Simulation summary

Calculations on C6H10S2 [P2_1/c] with r2SCAN+D3(BJ) yield an average volume per atom of 10.5 Å³ per atom.
With MACE-MPA-0 (machine-learned potential), we obtain for Ba2LaAcO4Br2 [Amm2] a formation enthalpy of -3.02 eV atom⁻¹.
Calculations on Mg2CdZn2Te5 [I-4m2] with PET-MAD-S 1.6 (machine-learned potential) yield a bulk modulus of 40 GPa.
Calculations on wurtzite magnesium telluride (ε_[11-20] = -4.5%, uniaxial) with PET-OMat-S+D3(BJ) (machine-learned potential) yield an average volume per atom of 32.5 Å³ per atom. Experimentally, unstrained MgTe (P63mc) has a volume of 33.00 Å³/atom (diffraction).
Calculations on Hf4TiSe8Te2 [P3m1] with rev-vdW-DF2 yield an average volume per atom of 25.1 Å³ per atom.
With HSE06+D3(BJ), we obtain for C4H8I4Sn [P-42_1c] a computed min. direct gap of 4.158 eV.
Calculations on RuCo2Ni2Si10 [R3m] with PET-OMat-S (machine-learned potential) yield an average volume per atom of 13.5 Å³ per atom.
With HSEsol, we obtain for TiGa7 [Fm-3m] a computed band-gap energy of 0.00 eV.
Calculations on Ge13SiC2 [Cm] (-2% uniaxial strain along [001]) with PET-MAD-S 1.6+D3(BJ) (machine-learned potential) yield an average volume per atom of 19.1 Å³ per atom.
Calculations on Ti2Nb3Ru5 [P4/mmm] (shear strain of +3% between the [001] and [110] directions) with PET-MAD-S 1.6 (machine-learned potential) yield a total energy per atom referenced to zero strain of 3.008 meV atom⁻¹ and a stress in shear of 2.063 GPa.
Calculations on Ti2MnRu3 [P4/mmm] with PET-OMat-S (machine-learned potential) (remark: without LO-TO splitting) yield a highest Γ-point phonon frequency of 318 cm^-1.
Calculations on Sn2GeSiP4 [I-4] with HSE12s yield a computed band-gap energy of 0.00 eV.
With MACE-MPA-0 (machine-learned potential), we obtain for In4Al2N3As3 [P3m1] a lowest zone-center optical phonon frequency (negative if imaginary) of 32.20 cm^-1.
With PBEsol, we obtain for Ce2CoNiN [P4/mmm] a lowest zone-center optical phonon frequency (negative if imaginary) of -63.23 cm^-1.
With r2SCAN, we obtain for Sr2Bi2O2Se3 [C2/m] a conduction-band effective mass of 0.34 m_e.
Calculations on Co2PtNi [Amm2] (biaxial ε∥ = -4.5%, (100) plane) with EAM (force field) yield a total energy per atom referenced to zero strain of 58.76 meV atom⁻¹ and a mean in-plane normal stress in the tension-positive convention of -20.11 GPa.